tetragonal CrPt2Zn (P4/mmm, No. 123); r2SCAN; compression modulus 188 GPa
BaSrRhGe (R3m), -2% biaxial strain in the (0001) plane; SG4 (remark: doubtful); mean Fermi speed 2.169 10⁵ m/s
tetragonal La2IrIn8 (P4/mmm, No. 123), -1% uniaxial strain along [110]; PET-MAD-S 1.6 (machine-learned potential); volume 24.8 A^3/atom; vs experimental value: unstrained La2IrIn8 (P4/mmm): volume 24.79 Å³/atom (293 K, diffraction)
Cr8Pt (I4/mmm), on the lattice of V8Pt; PBEsol; density of states within about 0.2 eV of the Fermi energy 1.180 states/eV per atom; modulus of rigidity (Hill average) 58.15 GPa; Young's modulus (Voigt–Reuss–Hill average) 154.9 GPa; elastic stiffness constant C11 241.1 GPa; elastic stiffness constant C12 109.9 GPa; elastic stiffness constant C13 104.3 GPa
ferberite (FeWO4) (P2/c); r2SCAN; cell parameter a 4.679 Å; unit-cell parameter b 5.686 Å; unit-cell parameter c 4.958 Å; mass per unit volume 7.646 g cm⁻³; average nearest-neighbor distance ⟨dNN⟩ 1.894 Å; cell angle beta (conventional cell) 90.20 °; vs experimental value: a = 4.742, b = 5.722, c = 4.971 Å (synchrotron powder XRD, on the paper's own axes), density 7.51 g/cm³ (ferberite)
tetragonal Zr2CoPtCu2Sn2 (P-4m2, No. 115); r2SCAN; mass per unit volume 10.08 g cm⁻³; average nearest-neighbor distance ⟨dNN⟩ 2.755 Å; cell parameter a 4.493 Å; unit-cell parameter c 6.536 Å; average of the 14 shortest interatomic distances from the Sn site 2.962 Å
monoclinic C6H8N2O2 (P21/c, No. 14), +1.2% biaxial strain in the (001) plane; r2SCAN+D4 (remark: doubtful: the cell may not be fully relaxed); average electron effective mass 2.69 m_0
Ba2SrCaSe3S (C2/m), C2/m order with 42% unlike pairs; TPSSh (remark: doubtful: it includes the strain energy of another functional's geometry); total energy with respect to the Pm-ordered phase -0.045 meV/atom